DFT results

With GGA-PBE, we obtain for ordered Hf0.25Zr0.75O2 (No. 65) (remark: doubtful) an electron effective mass m* of 0.83 m₀.
With GGA-PBE, we obtain for fcc cobalt an elastic constant C12 of 175.8 GPa, an elastic constant C44 of 145.8 GPa, a maximum local spin moment of 1.639 μ_B, an isotropic Poisson ratio (VRH) of 0.296, a polycrystalline longitudinal sound velocity of 6.237 km/s and a transverse wave speed c_T in a polycrystalline solid of 3.357 km/s. As measured, it has a C12 of 160 GPa (298 K), a C44 of 92 GPa (298 K) and a Poisson's ratio of 0.337 (β (fcc), 298 K). As measured, Co (P63/mmc) has a transverse speed of sound of 3000 m/s. As measured, Co (cubic close-packed (fcc), nanocrystalline, Fm-3m) has an ordered moment of 1.8 μB (film, 21.6 nm, for Co, 300 K, SQUID magnetometry). As measured, Co (hcp, P63/mmc) has a longitudinal speed of sound of 5798 m/s (polycrystal).
Calculations on barium tin hafnium oxide (BaSnHf2O6) (No. 25) with r2SCAN+rVV10 (remark: doubtful: it includes the strain energy of another functional's geometry) yield an E_form of -3.3 eV/atom.
Calculations on Rb4Si2GeCS2 (No. 8) (+2.4% uniaxial strain parallel to [100]) with PET-OMAD-S (machine-learned potential) yield a volume of 28 Å³/atom.
Calculations on titanium disulfide (No. 164) with DFT-LDA yield a lowest zone-center optical phonon frequency (negative if imaginary) of 197.2 cm^-1.
Calculations on demicheleite-(Cl) (bismuth sulfochloride) (No. 62) (-4.5% uniaxial strain parallel to [010]) with GW (G0W0@PBE) yield a computed E_g (direct) of 2.785 eV. As measured, unstrained BiSCl (SbSI type, Pnma) has a band gap of 1.89 eV.
With PBE+U, we obtain for NiCa2Si2O7 (No. 113) a net magnetic moment μ of 0.2 μ_B/atom.
Calculations on molybdenum iron carbide (Mo3Fe3C) (No. 227) with GGA-PBE yield a volume of 12 Å³/atom.
Calculations on ordered VS0.5Se1.5 (No. 156) (-1% (0001) biaxial strain) with PBE+D3(BJ) yield a mean density of states in a window of roughly ±0.2 eV centred on E_F of 0.425 states/eV per atom, an electron spin polarization in an energy window around E_F of -18.60 %, a maximum local spin moment of 0.774 μ_B, an energy relative to the unstrained structure of 2.372 meV per atom and an average in-plane stress (σ_xx + σ_yy)/2 (tensile > 0) of -1.868 GPa.
With DFT-LDA, we obtain for hafnium zirconium tin oxide (HfZrSn2O8) (No. 47) an electron effective mass m* of 0.30 m₀.
Calculations on P2MoO8 (No. 58) with GGA-PBE (remark: doubtful) yield a hole conductivity effective mass (directional harmonic mean) of 1.800 m₀.
Calculations on In2SbI (No. 186) (-1% (0001) biaxial strain) with PBE+D3(BJ) (remark: doubtful) yield an ε_∞ (isotropic average) of 11.84 and a directionally averaged long-wavelength refractive index of 3.442.